Computed values

With DFT-PBEsol, we obtain for orthorhombic Fe3Mn2 in Fmmm (ε = +2.4% along [010], all other strain components zero) a magnetization M of 1.6 Bohr magnetons per atom. Calculations on bcc Li with r2SCAN+D3(BJ) yield an electronic density of states near the Fermi level (within about 0.2 eV) of 0.440 states/eV per atom and an average Fermi velocity of 9.158 10⁵ m/s. With SevenNet-l3i5 (machine-learned potential), we obtain for orthorhombic ordered Ge0.5Sn0.5O2 in Cmmm (remark: without LO-TO splitting) a highest optical phonon frequency at Γ of 751 cm^-1. With DFT-PBEsol, we obtain for trigonal ordered In0.5Sc0.5N in P3m1 a mean atomic volume of 12 Å^3/atom. With DFT (LDA), we obtain for trigonal Pd6SiGe2 in P3 (+2.4% (0001) biaxial strain) an electronic density of states near the Fermi level (within about 0.2 eV) of 0.226 states/eV per atom. With LDA+SOC, we obtain for monoclinic HfSeTe in P2/m a computed bandgap of 0.0 eV. With DFT-r2SCAN, we obtain for cubic AgYCs2F6 in Fm-3m (+1.5% (110) biaxial strain) a computed minimum direct band gap of 4.077 eV. Calculations on WTiSe2Te2 in P3m1 with optB88-vdW yield a mean atomic volume of 25 Å^3/atom. With DFT-PBE, we obtain for WGeSi in I4mm (+0.75% biaxial strain in the (001) plane) a lowest optical-branch frequency at the BZ center (negative for an imaginary mode) of 171.5 cm^-1. With DFT-PBEsol, we obtain for rhombohedral ordered GaP0.4As0.6 in R3m (keeping the In5P2As3 lattice) a computed bandgap of 0.0 eV. When unstrained GaP0.4As0.6 (alloy, F-43m) is measured, the band gap is 1.91 eV (300 K). With PW91, we obtain for NaLiC2 in Imm2 (+3% biaxial strain in the (010) plane) (remark: without LO-TO splitting) a highest optical phonon frequency at Γ of 1878 cm^-1. Calculations on hexagonal ordered W0.5Mo0.5Se2 in P-6m2 (+1.2% (0001) biaxial strain) with PET-OMAD-S+D3(BJ) (machine-learned potential) yield a lowest optical-branch frequency at the BZ center (negative for an imaginary mode) of 31.69 cm^-1.